Calculated properties

With HSE06, we obtain for tetragonal CdZnGeS$_4$ (#82) a calculated electronic band gap of 3.04 eV.

With r2SCAN, we obtain for orthorhombic MnRhGe (#62) a calculated density of 8.57 g cm⁻³, an energy relative to competing phases of 23 meV per atom, a cohesive energy of the solid of 4.69 eV per atom and a DOS(E$_F$) of 0.26 per eV per atom.

Calculations on ferroelectric LiTaO$_3$ (#161) with r2SCAN yield an ε$_∞$ of 4.63, a lowest optical phonon frequency at Γ of 145 cm^-1 and a max. Gamma-point phonon frequency (incl. LO/TO splitting) of 917 cm^-1. In experiments on LiTaO3 (R3c), the electronic permittivity is 4.73 (single crystal, at 500 nm, in the basal plane, square of index near 500 nm, not long-wavelength limit).

Calculations on rhombohedral WSeS (#160) with r2SCAN+rVV10 yield a volume per atom of 19.3 Å³/atom.

Calculations on SrAgTeF (P4/nmm) with r2SCAN+rVV10 yield a calculated density of 6.38 g cm⁻³, an energy relative to competing phases of -25 meV per atom and a cohesive energy of the solid of 4.30 eV per atom.

Calculations on rhombohedral InGaS$_3$ (#160) (orbitals: Ga In S) with r2SCAN+rVV10 yield a calculated difference between the minimum direct gap and the fundamental band gap of the freestanding monolayer of 0.00 eV, an IP of the freestanding monolayer of 6.34 eV, a vacuum potential step across an isolated monolayer of 1.74 eV, a calculated bandgap difference ΔE$_g$ (isolated layer minus bulk crystal) of -0.09 eV and a 2D magnetization M$_{2D}$ of a freestanding layer of 0 μB per nm².

Calculations on In2Si2Te3Se3 (R3) with HSE06 yield a calculated electronic band gap of 0.83 eV.

Calculations on orthorhombic CsYZnSe$_3$ (#63) with the Wannier-Mott model (on r2SCAN's masses and permittivity) yield a Wannier-Mott exciton radius of 9.8 Å and an exciton binding energy E$_b$ (Wannier–Mott model) of 0.147 eV.

With HSE06, we obtain for K4SeS (R-3m) a calculated electronic band gap of 3.06 eV.

Calculations on cubic CsSnCl$_3$ (#221) with HSE06 yield a calculated electronic band gap of 1.30 eV. When CsSnCl3 (Pm-3m) is measured, the band gap is 2.83 eV (cubic perovskite, powder, 300 K, UV-visible diffuse reflectance).

With r2SCAN, we obtain for Tl2MgS2 (P-3m1) a volume per atom of 25.7 Å³/atom.

Calculations on stibnite Sb$_2$S$_3$ (#62) with r2SCAN+rVV10 yield a lowest optical phonon frequency at Γ of 24 cm^-1, a max. Gamma-point phonon frequency (incl. LO/TO splitting) of 345 cm^-1 and an average frequency ω$_{avg}$ of the polar lattice vibrations of 63 cm^-1.

With r2SCAN, we obtain for monoclinic SbS$_2$ (#12) a volume per atom of 28.1 Å³/atom.

Calculations on tetragonal LaAuSi (#109) with PBEsol yield an Allen–Dynes logarithmic average frequency of 12.0 meV, a λ$_L$ (clean limit) of 85 nm, an intrinsic coherence length ξ$_0$ of 74 nm, a relative spread of the superconducting gap Δ$_k$ across the Fermi surface of 66 % and a λ × mean-squared phonon energy of 174 meV².

Calculations on monoclinic Li$_3$GaAl$_2$O$_6$ (#12) with r2SCAN yield an electronic part of the relative permittivity at the r²SCAN level of 3.09.

With r2SCAN, we obtain for tetragonal LiRhSb (#129) a calculated density of 6.99 g cm⁻³, an energy relative to competing phases of 10 meV per atom, a cohesive energy of the solid of 3.81 eV per atom and a DOS(E$_F$) of 0.56 per eV per atom.

Calculations on rhombohedral NaCu$_4$Sb$_2$ (#166) with r2SCAN yield a volume per atom of 18.9 Å³/atom.

Calculations on orthorhombic LaCoGe$_2$ (#63) with phonons alone in PBEsol, at 300 K yield a 300 K mean free path of conduction electrons of 5.5 nm.

Calculations on tetragonal Cu$_2$Sb (#139) with r2SCAN yield a magnetic moment of 0.00 Bohr magnetons per atom.

Calculations on tetragonal Ba$_8$HfSn$_7$O$_{24}$ (#139) with r2SCAN yield a magnetic moment of 0.00 Bohr magnetons per atom.

With PBEsol, we obtain for Ti$_2$CdC MAX phase a magnetic moment of 0.00 Bohr magnetons per atom.

Calculations on trigonal HgBrF (#164) with r2SCAN+D4 yield a calculated density of 5.94 g cm⁻³ and an energy relative to competing phases of 81 meV per atom.

Calculations on rhombohedral Ba$_2$MgAl$_3$ (#166) with r2SCAN, from the optical spectrum yield a conduction-electron plasma energy of 4.47 eV.

Calculations on Y₄IrI₅ (C2/m) with r2SCAN+rVV10 yield a current spin polarization (I$_{maj}$ − I$_{min}$)/(I$_{maj}$ + I$_{min}$) of -2 %, a root mean square Fermi velocity of 2.50 10⁵ m/s, a smallest unscreened plasma frequency for any polarisation direction of 0.51 eV, a ρλ product of 105.9 10⁻¹⁶ Ω m², a product of bulk resistivity and mean free path along the most favourable axis of 46.3 10⁻¹⁶ Ω m² and a ρλ figure of merit along the least favorable axis of 355.4 10⁻¹⁶ Ω m².